Calculated properties

crystal  symmetry  case  experiment  functional  remark  result
In3PAs2  P3m1  (11-20) surface, 4.2 Å film  -  DFT (r2SCAN)  doubtful: it includes the strain energy of another functional's geometry  γ_surf 0.50 J/m^2
HfPdSi  No. 62  -  a = 6.57, b = 3.874, c = 7.565 Å (diffraction, on the paper's own axes)  DFT (PBEsol)  -  unit cell dimension a 6.541 Å; lattice constant b 3.850 Å; c lattice constant 7.538 Å
CuAlSe2  Amm2  Si substituting for Al, 1 in 9  -  rev-vdW-DF2  -  substitution energy E_sub 1.41 eV
LaSc2RuO6  No. 146  Ru-site Sn, 1 in 4  -  DFT (PBEsol)  -  substitution energy E_sub -2.62 eV
HfSSe  No. 8  2D form, 1 layer  -  PBE0@PBE  -  ionisation energy 6.67 eV
periclase (magnesia)  -  (001) surface plane, 6.3 Å film  surface energy 1.2 J/m² ((001) face, extrapolated to 0 K, cleavage or contact angle)  SCAN  doubtful: it includes the strain energy of another functional's geometry  γ_surf 1.16 J/m^2
In2GaP3  No. 156  neutral Ga-on-P antisite defect (next to 1 Ga and 3 In), 24-atom cell  -  DFT (PBEsol)  -  theoretical energy gap between occupied and unoccupied states 0.000 eV
thallium metavanadate (TlVO3)  No. 57  (010) surface plane, 5.5 Å film  -  r²SCANh  -  CBM depth below vacuum 3.72 eV
ordered Hf0.5Zr0.5C  No. 59  -  -  DFT (LDA)  -  DOS within ~0.4 eV of EF 0.149 states/eV per atom
YLuAsBi  R3m  S substituting for Bi, 25% S  -  DFT (PBEsol)  -  DOS within ~0.4 eV of EF 0.228 states/eV per atom
hexagonal perovskite cesium magnesium trichloride (11-20)  -  7.4 Å film  -  DFT (PBE)  -  CBM depth below vacuum 2.02 eV
lanthanum orthoantimonate (LaSbO4)  No. 60  (100) surface plane, 8.1 Å film  -  PBE0@PBE  -  CBM depth below vacuum 3.43 eV
CuPt-ordered GaAlAs2  R3m  (11-20) surface, 8.1 Å film  -  DFT (PBE)  -  CBM depth below vacuum 4.05 eV
tetragonal chromium monoboride (110)  -  6.1 Å film  -  revPBE  doubtful  DOS within ~0.2 eV of EF 0.750 states/eV per atom
MoGeSi (010)  No. 43  6.6 Å film  -  r²SCAN+rVV10  doubtful: it includes the strain energy of another functional's geometry  γ_surf 1.88 J/m^2
WSiC2  No. 186  neutral Si vacancy defect, 32-atom cell, from the pure elements  -  SevenNet-0 (machine-learned potential)  -  energy of formation 5.30 eV
TiMoCu2 (100)  No. 31  8.8 Å film  -  DFT (PBEsol)  -  WF 4.60 eV
GaAlO3  No. 161  -  -  DFT (LDA)  -  V/N 8.9 Å3/atom
ordered GaSe0.75S0.25  No. 156  neutral Se vacancy defect (site 1 of 3), 32-atom cell, from the pure elements  -  PBE+D3(BJ)  -  energy of formation 2.83 eV
PtCu2 (100)  No. 139  6.9 Å film  -  DFT (PBEsol)  -  mean nearest-neighbor separation 2.468 Å; vertical distance between the film's topmost and bottommost nuclei 5.537 Å; shortest nearest-neighbor distance 2.379 Å
K5Sr2As3 (100)  No. 139  10.8 Å film  -  DFT (PBEsol)  -  theoretical energy gap 0.16 eV
Ta2O5  Cmmm  Cl substituting for O (site 3 of 3), under +1.5% of biaxial strain in the (001) plane, 1 in 20  -  DFT (LDA)  doubtful  cell spin magnetic moment 0.007 Bohr magnetons; largest local spin magnetic moment μ_spin 0.001 Bohr magnetons
chalcopyrite CuInSe2  I-42d  -  band gap 1.0 eV (chalcopyrite, direct)  HSE06+D3(BJ)-ATM  -  theoretical minimum direct band gap 0.619 eV
H4SnN2F2  No. 12  2D form, 1 layer  -  r²SCAN+D3(BJ)  -  formation enthalpy -1.06 eV per atom